GaAsS3Se (P1) by r²SCAN => calculated bandgap energy 1.7 eV
Al3GaN2As2 (Cmm2) by HSE => calculated bandgap energy 0.0 eV
Sc2GeSe (P63/mmc), on the lattice of Sc2GeTe by AM05 => calculated bandgap energy 0.0 eV
Cd2ZnSe3 (Cc) by DD-RSH-CAM => calculated bandgap energy 2.2 eV; vs experiment: Cd2ZnSe3 (alloy, P63mc): band gap 1.99 eV (295 K, photoluminescence)
Fe3ZnY2 (R-3m) by PBEsol+DMFT => calculated bandgap energy 0.0 eV
GaAlAu2S4 (I-4) by HSE => calculated bandgap energy 1.5 eV
HgCd3S2Te2 (P3m1) by WC => calculated bandgap energy 0.0 eV
Ge5SnS5Te (P3m1), -3.6% biaxial strain in the (0001) plane, other dimensions held by r2SCAN+rVV10 (remark: doubtful: it relaxed to a cell whose proportions differ from the given one's by over 8%) => calculated bandgap energy 0.0 eV
ScS2 (C2/m) by RS-DDH => calculated bandgap energy 2.3 eV
Au5Ta (C2/m) by r2SCAN+rVV10 => calculated bandgap energy 0.0 eV
GaAuHf (F-43m), +3% biaxial strain in the (001) plane by rSCAN => calculated bandgap energy 0.4 eV
Al2ZnSeTe3 (P1), -0.75% uniaxial strain along [001] by LDA => calculated bandgap energy 1.5 eV
Ge2Si2C (R3m), +1.2% biaxial strain in the (0001) plane by r²SCAN => calculated bandgap energy 0.0 eV
BeSiB (F-43m), on the lattice of BeAlB by HSE => calculated bandgap energy 0.0 eV
Bi2BaB2O7 (R32) by HSE => calculated bandgap energy 3.5 eV
Bi2CaS4 (C2/m) by TASK => calculated bandgap energy 2.5 eV
In3Ga2AsSb4 (R3m) by HISS => calculated bandgap energy 0.3 eV
zinc metasilicate (Amm2), on the lattice of ZnGeO3 by evGW0@r2SCAN => calculated bandgap energy 5.8 eV
CdBe4Te5 (I-4m2) by r2SCAN+rVV10 => calculated bandgap energy 2.1 eV
ZrMoZn4 (F-43m) by HSE12 => calculated bandgap energy 0.0 eV
Rb2SrCd2S4 (C2/m) by DD-RSH-CAM => calculated bandgap energy 3.6 eV
CdCsP (P-6m2) by rSCAN => calculated bandgap energy 0.6 eV
Ca2OS (R-3m) by HSE => calculated bandgap energy 3.4 eV
Ni3Sn-type InTi3 by LDA (VWN) => calculated bandgap energy 0.0 eV
ScInW2O8 (P-3m1), at 8 GPa by CAM-B3LYP => calculated bandgap energy 6.1 eV
PdP2S6 (Pmna) by WC => calculated bandgap energy 1.2 eV
HgCdZn2S3Se (Pm) by HSE => calculated bandgap energy 1.5 eV
MoBaN2 (P4/nmm), on the lattice of BaSnN2 by MS-B86bl => calculated bandgap energy 0.0 eV
ZnHg2CaS4 (P3m1) by r²SCAN => calculated bandgap energy 0.8 eV
YAcNa2S4 (P2/m) by MS0 => calculated bandgap energy 3.0 eV
Cu3Co4Ti (I4/mmm), on the lattice of TiCo4Al3 by SOGGA => calculated bandgap energy 0.0 eV
Li2RbCsI4 (Imm2), -2% biaxial strain in the (100) plane by DSH => calculated bandgap energy 6.2 eV